Simulation summary

HSE06 hybrid DFT gives tetragonal In6LaRh4 (I-42m, No. 121) an electronic density of states near the Fermi level (within about 0.4 eV) of 0.452 states/eV per atom.
r2SCAN meta-GGA gives a neutral V_{Al} center (4-fold site) in tetragonal Al3SiSr (I4mm, No. 107) (periodic cell with 45 atoms) an electronic density of states near the Fermi level (within about 0.4 eV) of 0.328 states/eV per atom.
HISS predicts that a neutral Au_{Si} center in hexagonal AuSiY (P6_3/mmc, No. 194) (periodic cell with 24 atoms) has an electronic density of states near the Fermi level (within about 0.4 eV) of 0.361 states/eV per atom.
DFT (PBEsol) predicts that rhombohedral LuMgNi9Y (R3m, No. 160) has an electronic density of states near the Fermi level (within about 0.4 eV) of 1.023 states/eV per atom, a near-EF spin polarization of -15.24 %, a Hill-averaged shear modulus GH of 70.55 GPa, a polycrystalline Young's modulus (Hill) of 184.0 GPa, a second-order elastic constant C11 of 252.3 GPa and a second-order elastic constant C12 of 116.1 GPa.
optB86b-vdW predicts that Fe substituting for Co (site 6 of 6) in Ru3IrCo3 (P3m1) (16.7% Fe) has an electronic density of states near the Fermi level (within about 0.4 eV) of 1.166 states/eV per atom and a near-EF spin polarization of -11.89 %.
AM05 gives a neutral Si_{Zn} center (4-fold site) in orthorhombic Ba3Si4Zn4 (Immm, No. 71) (periodic cell with 33 atoms) an electronic density of states near the Fermi level (within about 0.4 eV) of 0.370 states/eV per atom.
mBEEF gives TiNbSi4 (C2/m) an electronic density of states near the Fermi level (within about 0.4 eV) of 0.382 states/eV per atom.
TM predicts that an Ag_{Ti} center in orthorhombic Al4TaTi (Cmcm, No. 63) (1/6 substitution) has an electronic density of states near the Fermi level (within about 0.4 eV) of 0.430 states/eV per atom.
DFT (PBEsol) predicts that hexagonal Ag6CaGa4 (P-6m2, No. 187) has an electronic density of states near the Fermi level (within about 0.4 eV) of 0.360 states/eV per atom.
r²SCAN+SOC gives a Ga_{Sn} center in hexagonal AgSn3Zr5 (P6_3/mcm, No. 193) (8.33% Ga-doped) an electronic density of states near the Fermi level (within about 0.4 eV) of 0.661 states/eV per atom.
optB88-vdW gives an Ag_{Rh} center in tetragonal HfMoRhZr (P4mm, No. 99) (1/8 substitution) an electronic density of states near the Fermi level (within about 0.4 eV) of 0.784 states/eV per atom.
SOGGA11 gives a Cd_{Ga} center in tetragonal GaInS2 (I4/mcm, No. 140) (1/8 substitution) an electronic density of states near the Fermi level (within about 0.4 eV) of 0.187 states/eV per atom.
AM05 predicts that monoclinic Ag2CaCu9 (C2/m, No. 12) has an electronic density of states near the Fermi level (within about 0.4 eV) of 0.321 states/eV per atom.
OFR2 predicts that a Cd_{As} center in cubic AsCu3S4 (P-43m, No. 215) (1/4 substitution) has an electronic density of states near the Fermi level (within about 0.4 eV) of 0.471 states/eV per atom.
vdW-DF2 gives TaSnS3Se (P3m1) an electronic density of states near the Fermi level (within about 0.4 eV) of 0.407 states/eV per atom.
r2SCAN meta-GGA predicts that a neutral Al vacancy in Ca3Mg2Al (Cmmm) (36-atom cell) has an electronic density of states near the Fermi level (within about 0.4 eV) of 0.664 states/eV per atom.
r2SCAN meta-GGA predicts that orthorhombic IrNb (Pmma, No. 51) has an electronic density of states near the Fermi level (within about 0.4 eV) of 0.819 states/eV per atom.
DFT (PBEsol) predicts that FrRbO4 (C2/m) has an electronic density of states near the Fermi level (within about 0.4 eV) of 1.328 states/eV per atom.
r2SCAN meta-GGA predicts that a Mn_{Hf} center in monoclinic C8Hf2Nb3Ta3 (C2/m, No. 12) (1/4 substitution) has an electronic density of states near the Fermi level (within about 0.4 eV) of 0.350 states/eV per atom, a near-EF spin polarization of 14.37 %, a cell spin magnetic moment of 3.727 Bohr magnetons and a largest on-site spin moment of 3.539 Bohr magnetons.
r2SCAN meta-GGA predicts that a neutral K vacancy in K2BaTa3O9 (P-3m1) (30-atom cell) has an electronic density of states near the Fermi level (within about 0.4 eV) of 0.125 states/eV per atom.
HSE06 hybrid DFT predicts that tetragonal pentaniobium trisilicide (Nb5Si3) (I4/mcm, No. 140) has an electronic density of states near the Fermi level (within about 0.4 eV) of 0.332 states/eV per atom.
HSE06 hybrid DFT predicts that In substituting for Al in Ca3Al2Si2 (C2/m) (1 in 10) has an electronic density of states near the Fermi level (within about 0.4 eV) of 0.236 states/eV per atom.
r2SCAN meta-GGA predicts that an As_{Sn} center in tetragonal RhSn2 (I4/mcm, No. 140) (6.25% As-doped) has an electronic density of states near the Fermi level (within about 0.4 eV) of 0.370 states/eV per atom.
r2SCAN meta-GGA gives a neutral Se vacancy (site 6 of 8) in Ta2Sn3S2Se8 (P3m1) (45-atom cell) an electronic density of states near the Fermi level (within about 0.4 eV) of 0.307 states/eV per atom.
r2SCAN meta-GGA predicts that trigonal As2RhZr6 (P31m, No. 157) has an electronic density of states near the Fermi level (within about 0.4 eV) of 0.765 states/eV per atom.
MS-PBEl predicts that a W_{Ti} center in monoclinic Au4Pd2Ti (C2/m, No. 12) (1/4 substitution) has an electronic density of states near the Fermi level (within about 0.4 eV) of 0.438 states/eV per atom.
HSEsol gives tetragonal Ag3Mg2Sc2Zn (P-4m2, No. 115) an electronic density of states near the Fermi level (within about 0.4 eV) of 0.474 states/eV per atom.
DFT-LDA gives monoclinic Nb2PtTe6 (C2/m, No. 12) an electronic density of states near the Fermi level (within about 0.4 eV) of 0.335 states/eV per atom.
HSE06 hybrid DFT gives monoclinic Co2IrRu2 (Cm, No. 8) an electronic density of states near the Fermi level (within about 0.4 eV) of 0.550 states/eV per atom, a near-EF spin polarization of -10.55 % and a largest on-site spin moment of 2.217 Bohr magnetons.
r2SCAN meta-GGA gives YFe6Ga6 (Immm) an electronic density of states near the Fermi level (within about 0.4 eV) of 0.490 states/eV per atom, a near-EF spin polarization of -4.02 % and a largest on-site spin moment of 2.481 Bohr magnetons. Experiment gives YFe6Ga6 (alloy, I4/mmm) an ordered moment of 1.68 μB (for Fe, 15 K, neutron powder diffraction).
r2SCAN meta-GGA gives an In_{Si} center in tetragonal MoSi2Zr2 (P4/mbm, No. 127) (1/12 substitution) an electronic density of states near the Fermi level (within about 0.4 eV) of 0.374 states/eV per atom.
HSE12 gives a neutral Zn_{La} center (site 1 of 2) in orthorhombic AlLaZn (Imm2, No. 44) (periodic cell with 24 atoms) (remark: doubtful: the average over energy may be far from the value at the Fermi level itself, and can even change the other way) an electronic density of states near the Fermi level (within about 0.4 eV) of 0.331 states/eV per atom.